First-principles data

Calculations on TiVN (I-4m2, No. 119) with DFT (r2SCAN) yield a ρ_calc of 5.34 g/cc, an energy relative to the most stable decomposition products of 166 meV per atom, an E_coh of 5.90 eV atom⁻¹ and a Fermi-level density of states of 0.56 per eV per atom.

Calculations on Sr8Ca8Y7Ru8O45(BO3) (P1, No. 1) with hybrid DFT (HSE06) yield a theoretical electronic band gap of 2.4 eV.

With r²SCAN+rVV10, we obtain for Rb2AgTbCl6 (Fm-3m, No. 225) a ΔEf of -2.2 eV atom⁻¹.

Calculations on the (001) face of CuGe12Si16P3 (P1, No. 1) with HSE06, as a correction to r²SCAN+rVV10 yield a HSE06 ionisation potential (IP) of 4.89 eV and a HSE06 electron affinity of the most stable surface of 4.30 eV.

With RPBE, we obtain for the (010) face of YPd4AgHg (Cmmm, No. 65) (slab: large) a CO adsorption energy (RPBE) of -0.81 eV.

Calculations on Ca3C3Se (P-6m2, No. 187) with B3LYP yield a theoretical lowest direct bandgap of 3.24 eV, a theoretical SOC-corrected band gap of 2.40 eV, a ρ_calc of 2.86 g/cc and an energy relative to the most stable decomposition products of 79 meV per atom.

With hybrid DFT (HSE06), we obtain for CaY2Be2P4ON10 (P4bm) a theoretical lowest direct bandgap of 4.54 eV and a theoretical SOC-corrected band gap of 4.54 eV.

With DFT (r2SCAN), we obtain for TaPt5Si (P4/mmm, No. 123) a ρ_calc of 18.10 g/cc, an E_coh of 6.57 eV atom⁻¹ and a Fermi-level density of states of 0.61 per eV per atom.

With DFT (r2SCAN), we obtain for CaTe2O5 (P21/c) a shear modulus G of 19 GPa and a Young's modulus of elasticity of 47 GPa.

With DFT (r2SCAN), we obtain for a neutral vacancy on the Zn sublattice (V_Zn) in Zn2SiS4 (I-42m, No. 121) a change in net spin moment caused by a single vacancy of 2 μ_B.

With r²SCAN+rVV10, we obtain for MgIn3Te4 (Pm-3m) a shear modulus G of 22 GPa and a Young's modulus of elasticity of 57 GPa.

Calculations on the (021) face of Pd6Au3H (Pmmn, No. 59) with DFT (r2SCAN) yield a surface formation energy of 1.3 J/m2.

Calculations on ZrF2 (P63/mmc) with HSE06+D3 yield a ΔEf of -3.0 eV atom⁻¹.

Calculations on MgIn4ON4 (Pmn2_1, No. 31) with hybrid DFT (HSE06) yield a theoretical lowest direct bandgap of 0.79 eV and a theoretical SOC-corrected band gap of 0.79 eV.

With DFT (r2SCAN), we obtain for InSnI3 (Pnma) a shear modulus G of 6 GPa and a Young's modulus of elasticity of 16 GPa.

Calculations on W5Ge3 (P4/nmm, No. 129) with DFT (r2SCAN) yield a ρ_calc of 15.39 g/cc, an energy relative to the most stable decomposition products of 89 meV per atom, an E_coh of 6.35 eV atom⁻¹ and a Fermi-level density of states of 0.21 per eV per atom.

Calculations on Fe6PtInN (I-4m2, No. 119) with DFT (r2SCAN) (remark: the magnetic order is undecided) yield a largest site-resolved magnetic moment of 2.73 μ_B, a volume magnetization μ0M of 0.00 T, a Fermi-level spin polarization magnitude of 0.00 % and an energy of the lowest non-ferromagnetic order relative to the ferromagnetic state of -2.1 meV per magnetic atom.

With DFT (r2SCAN), we obtain for Ti4GaGe (Pmma, No. 51) a V/N of 16 A^3/atom.

Calculations on Bi3ScS6 (Ia-3) with r²SCAN+rVV10 yield a net magnetic moment μ of 0.0 μ_B/atom.

With hybrid DFT (HSE06), we obtain for ordered CaMg1.5Zn0.5AsP (Pm, No. 6) a theoretical electronic band gap of 1.8 eV.

With DFT (r2SCAN), we obtain for LaIr2 (Fd-3m) a V/N of 19 A^3/atom. Experimentally, it has a volume of 18.92 Å³/atom (diffraction).

With hybrid DFT (HSE06), we obtain for KCuPtS3 (C2/m, No. 12) a theoretical lowest direct bandgap of 2.12 eV and a theoretical SOC-corrected band gap of 1.79 eV.

With r²SCAN+rVV10, we obtain for Na2HfTe3 (R-3, No. 148) a bulk elastic modulus of 33 GPa.

With DFT (r2SCAN), we obtain for CuMg2AlTe4 (I-4, No. 82) a V/N of 30 A^3/atom.

With r²SCAN+rVV10, we obtain for a neutral vacancy on the vanadium sublattice (v_V) in patronite vanadium tetrasulfide a change in net spin moment caused by a single vacancy of 1 μ_B.

Calculations on HgHfO3 (R-3c, No. 167) with r²SCANh yield a theoretical lowest direct bandgap of 2.66 eV, a ρ_calc of 10.95 g/cc and an energy relative to the most stable decomposition products of 71 meV per atom.

Calculations on ZrMnSi (Pnma, No. 62) with DFT (r2SCAN) yield a largest site-resolved magnetic moment of 3.23 μ_B, a volume magnetization μ0M of 0.00 T, a Fermi-level spin polarization magnitude of 0.00 % and an energy of the lowest non-ferromagnetic order relative to the ferromagnetic state of -71 meV per magnetic atom.

Calculations on SnGeO4 (P-421m) with DFT (r2SCAN) yield a V/N of 11 A^3/atom.

Calculations on K4Pt3Bi2 (P-62m) with DFT (r2SCAN) yield a net magnetic moment μ of 0.0 μ_B/atom.

With r²SCAN+rVV10, we obtain for CsHgBr2Cl (P4/mmm, No. 123) a V/N of 33 A^3/atom.

With DFT (r2SCAN), we obtain for Sc3IrIn5 (P-62m, No. 189) a V/N of 22 A^3/atom.

With a fit to the RPA's screening (on r²SCAN's bands), we obtain for Cu2GaBTe4 (I-4, No. 82) a range-separation parameter μ of 1.22 Å⁻¹.